Computed values

With r2SCAN, we obtain for Pt3Co (C2/m) (+3.6% biaxial strain in the (001) plane) a volume of 15 Å³/atom. Experiment gives unstrained Pt3Co (Pm-3m) a volume of 14.06 Å³/atom (diffraction).
With HSE06, we obtain for Cu2TaMg (P4/mmm) a volume of 15 Å³/atom.
Calculations on LaGeTaO6 (P-31c) with r²SCAN+D3(BJ)-ATM (remark: without LO-TO splitting) yield a highest zone-center phonon of 764 cm-1.
Calculations on Se2I (C2/m) with PET-MAD-S 1.6+D3(BJ) (machine-learned potential) (remark: without LO-TO splitting) yield a highest zone-center phonon of 228 cm-1.
Calculations on Sr2NH (strontium nitride hydride) (P-3m1) with vdW-DF-cx yield a calculated band gap of 1.8 eV.
With r2SCAN, we obtain for Sn4AsIBr4 (Cm) an electron effective mass of 0.23 m_e.
Calculations on SrBa3 (P-6m2) with PBEsol yield a volume of 56 Å³/atom.
With HSE06, we obtain for GaIn5N4As2 (P1) a volume of 18 Å³/atom.
Calculations on Ge3S2BrCl (Cm) with LDA yield a calculated band gap of 0.7 eV.
With rVV10, we obtain for MoTiSe3Te (P3m1) a bulk modulus of 44 GPa.
Calculations on Hf2Se3Te (P3m1) (-0.75% uniaxial strain along [1-100]) with rVV10 yield a volume of 27 Å³/atom.
With r2SCAN, we obtain for InKRb2I3Br (Pm) a volume of 45 Å³/atom.
With SevenNet-0 (machine-learned potential), we obtain for CaSr3O8 (P2) a formation energy of -1.9 eV/atom.
Calculations on Al4Ru3MnMg4 (Immm) with PBEsol yield a volume of 18 Å³/atom.
Calculations on AgAlO2 (I-42d) with r2SCAN yield an energy relative to the R-3m structure of 86.93 meV/atom.
Calculations on SiSSe (Cmmm) (at 2 GPa) with optPBE-vdW yield a volume of 23 Å³/atom.
With MACE-MPA-0 (machine-learned potential), we obtain for YCuSrS3 (Cmcm) a formation energy of -1.7 eV/atom.
With HSE06, we obtain for Nb2SrBaO6 (Fm-3m) (at 2.5 GPa) (remark: without LO-TO splitting) a highest zone-center phonon of 745 cm-1.
Calculations on In2AuPd (P4/mmm) with SevenNet-l3i5 (machine-learned potential) (remark: doubtful: it relaxed to a cell whose proportions differ from the given one's by over 8%; without LO-TO splitting) yield a highest zone-center phonon of 125 cm-1.
With PET-OMAD-S (machine-learned potential), we obtain for MgCa2NAs (P4/mmm) a shear modulus (Hill average) of 58.87 GPa, a Young's modulus (Hill average) of 139.2 GPa, an elastic constant C11 of 155.2 GPa, an elastic constant C12 of 15.32 GPa, an elastic constant C13 of 39.13 GPa and an elastic constant C33 of 161.7 GPa.
Calculations on MnTlF6 (R-3) with r2SCAN (remark: doubtful: two programs disagree under PBEsol) yield a volume of 15 Å³/atom.
Calculations on AlWO4 (Cmmm) with r²SCAN-L yield a density of states within about 0.2 eV of the Fermi level of 0.173 states/eV per atom.
Calculations on CuLi2P (F-43m) with PET-OMat-S (machine-learned potential) yield a lowest optical phonon at the zone centre (negative if imaginary) of 159.5 cm⁻¹, a mean lattice thermal conductivity at 300 K of 1.633 W/(m K) and a mean lattice thermal conductivity at 300 K with a single isotope of each element of 1.645 W/(m K).
With PBEsol+DMFT, we obtain for Ni2C (I4/mcm) a largest lasting moment of a d shell in the paramagnet of 0.047 μB, a largest instantaneous moment of a d shell of 1.054 μB and a mass enhancement of the quasiparticles of 1.275.
Calculations on GaCo6Mo (P4/mmm) with LDA yield a density of states within about 0.4 eV of the Fermi level of 1.325 states/eV per atom.
Calculations on InSb3STe5 (Pm) with MACE-MPA-0+D3(BJ) (machine-learned potential) yield a bulk modulus of 30 GPa.
Calculations on Co4YMg (F-43m) with PBEsol yield a density of states within about 0.2 eV of the Fermi level of 1.269 states/eV per atom, a spin polarisation near the Fermi level of -71.86 %, a shear modulus (Hill average) of 43.92 GPa, a Young's modulus (Hill average) of 119.1 GPa, an elastic constant C11 of 179.7 GPa and an elastic constant C12 of 117.0 GPa.
With r2SCAN, we obtain for AcKSe2 (R-3m) a calculated band gap of 2.9 eV.
With HSE06, we obtain for anti-Ruddlesden–Popper Ca4As2O (I4/mmm) (on the lattice of Ca4P2O) a calculated smallest direct gap of 2.215 eV.
With BEEF-vdW, we obtain for Ba4O3 (P-43m) (remark: doubtful: the gap is so narrow that the bands may be inverted) an electron effective mass of 0.26 m_e.
Calculations on Hg2Mg2SSe3 (P3m1) (-2% biaxial strain in the (10-10) plane) with r2SCAN yield a lowest optical phonon at the zone centre (negative if imaginary) of 15.27 cm⁻¹.
Calculations on MgNaBO3 (P-1) with SevenNet-0 (machine-learned potential) yield a bulk modulus of 60 GPa.